DFT results

Measurements on Li3TaO4 (C2/c) find a volume of 9.39 Å³/atom (diffraction). Calculations on Li3TaO4 (I-43m) with HSE yield an average volume per atom of 9.3 Å³/atom.